| Formula | Symmetry | Case | Method | Remark | Magnetic moment [μB per atom] | experimental value |
|---|---|---|---|---|---|---|
| Cr<sub>3</sub>WSb<sub>8</sub> | P422 | -3.6% (110) biaxial strain, out-of-plane dimension fixed | DFT-PBEsol | - | 0.38 | - |
| Co3Al | Fm-3m | - | revTPSS | - | 1.05 | - |
| BaMnO<sub>2</sub> | Cmcm | keeping the BaCuO<sub>2</sub> lattice | DFT-HSE06 | - | 0.96 | - |
| CoPd<sub>2</sub>Al<sub>3</sub> | P4/mmm | - | DFT-r2SCAN | - | 0.11 | - |
| PdCo<sub>8</sub> | I4/mmm | (001) biaxial strain, ε = +1% | optB88-vdW | - | 1.50 | - |
| tetragonal copper nitroprusside (FeCuC<sub>5</sub>N<sub>6</sub>O) | - | (001) biaxial strain, ε = +2.4% | WC | - | 0.07 | - |
| NbCoNiSi<sub>2</sub> | I-4m2 | - | r2SCAN+rVV10 | - | 0.22 | - |
| Fe<sub>5</sub>Ni | P4/mmm | +1.5% uniaxial strain parallel to [001] | DFT-PBEsol | not the ground state | 2.03 | - |
| MoZn<sub>4</sub> | Im-3m | - | WC | - | 0.29 | - |
| Ni5Ge | P2/m | - | DFT-HSE06 | doubtful: the cells may be in different spin or electronic states, so their differences needn't come from the stated change | 0.56 | - |
| Sc6CoO12 | R-3 | - | DFT-r2SCAN | - | 0.16 | - |
| MnRh<sub>2</sub>Si | Fm-3m | - | optB86b-vdW | - | 1.15 | - |
| Nb<sub>2</sub>Mo<sub>2</sub>Se<sub>5</sub>Te<sub>3</sub> | P3m1 | - | r2SCAN+rVV10+SOC | - | 0.14 | - |
| Ti<sub>2</sub>MnB<sub>6</sub> | R-3m | - | vdW-DF-cx | - | 0.26 | - |
| Er<sub>2</sub>SbO<sub>2</sub> | I4/mmm | keeping the La<sub>2</sub>SbO<sub>2</sub> lattice | DFT-r2SCAN | - | 1.17 | - |
| GeMoO4 | I41md | - | SCAN | - | 0.33 | - |
| Co2As2O7 | C2/m | at 15 GPa | PBEsol+SOC | - | 0.54 | - |
| MoHgInF<sub>6</sub> | P312 | - | r2SCAN+rVV10 | doubtful: it relaxed to a cell whose proportions differ from the given one's by over 8% | 0.11 | - |
| Y6Co4NiPd | I4/mmm | - | DFT-r2SCAN | - | 0.19 | - |
| AgMnInS<sub>3</sub> | P1 | (001) biaxial strain, ε = -1% | DFT-HSE06 | - | 0.00 | - |
| TiIrCoAl | F-43m | at 8 GPa | DFT-PBEsol | - | 0.25 | - |
| TiNb<sub>2</sub>Mn<sub>3</sub> | P4/mmm | -1% uniaxial strain parallel to [100] | r2SCAN+rVV10 | - | 0.08 | - |
| nickel tungstate | P2/c | (010) biaxial strain, ε = +0.75% | DFT-r2SCAN | not the ground state | 0.33 | - |
| TiVS<sub>2</sub>Te<sub>2</sub> | P-6m2 | - | rVV10 | - | 0.18 | - |
| MnCoIrSn | Pmmm | - | PBEsol+SOC | - | 1.14 | - |
| MnCoNiSn | F-43m | keeping the MnCoNiAl lattice | MS-PBEl | - | 1.37 | unstrained MnCoNiSn (F-43m): saturation moment per atom = 1.2 μB (5 K, magnetisation isotherm to 50 kOe) |
| FeF4 | Cmmm | +1.5% uniaxial strain along [100], other dimensions held | r2SCAN+rVV10 | not the ground state | 0.00 | - |
| La2Cr2O3Te2 | I4/mmm | - | PBEsol+U | not the ground state | 0.89 | - |
| GdYIr<sub>3</sub>Ga | R3m | at 12 GPa | PBEsol+U | - | 1.19 | - |
| W3Mn | Cmmm | - | DFT-PBEsol | - | 0.37 | - |
| RbVCl<sub>3</sub> | P6<sub>3</sub>/mmc | - | WC | not the ground state | 0.60 | - |
| VTaO<sub>4</sub> | F222 | - | DFT-HSE06 | not the ground state | 0.00 | - |